rVV10 predicts that C7H6N4S (P-1, triclinic) (pressure: 0.5 GPa) has a volume of 10 Å³ per atom. Measurements on C7H6N4S (P-1) at ambient pressure find a volume of 11.13 Å³/atom (100 K, diffraction).
r²SCAN+rVV10 gives VHfS3Te (P3m1, trigonal) (+1.5% equibiaxial strain in (0001)) a volume of 23 Å³ per atom.